Simulation summary

Calculations on Sr2SBr2 [R-3m] with DD-RSH-CAM yield a calculated smallest direct gap of 6.283 eV. With HISS, we obtain for C16H24B2P2 [P-1, #2] (at 0.5 GPa) a calculated smallest direct gap of 5.369 eV. Calculations on C24H12 [P21/c] with M06-2X yield a calculated smallest direct gap of 5.323 eV. When C24H12 (P21/c) is measured, the optical gap is 2.8 eV (film, 100 nm, electron energy-loss spectroscopy). Calculations on Fr2PdH4 [I4/mmm, #139] with M06-SX yield a calculated smallest direct gap of 3.584 eV. With HSE06, we obtain for Fr3YLu2S6 [C2/m, #12] a calculated smallest direct gap of 3.375 eV and a hole mass (harmonic mean over directions) of 0.560 m_e. Calculations on Sn2GeS6 [R-3, #148] (at 1 GPa) with HSE06 yield a calculated smallest direct gap of 2.161 eV. Calculations on Y2O3 [Pbca] with GW (G0W0 from PBE) yield a calculated smallest direct gap of 5.781 eV. Experiment gives Y2O3 (Ia-3) an optical gap of 5.61 eV (polycrystal, Tauc analysis of the UV absorption edge). Calculations on C14H4S12 [P-1, #2] (+2% uniaxial strain parallel to [010]) with M06-HF yield a calculated smallest direct gap of 7.100 eV. Calculations on LuHOSe [P21/m] with HSE12s yield a calculated smallest direct gap of 3.822 eV. With HSE06, we obtain for FeGa2 [Fddd] a calculated smallest direct gap of 1.140 eV. With PBEsol, we obtain for PbTiGeO5 [C2/c, #15] (at the lattice parameters of CaTiGeO5) a calculated smallest direct gap of 1.631 eV. Calculations on orthorhombic PbZrO3 with DD-PBE0 yield a calculated smallest direct gap of 4.098 eV.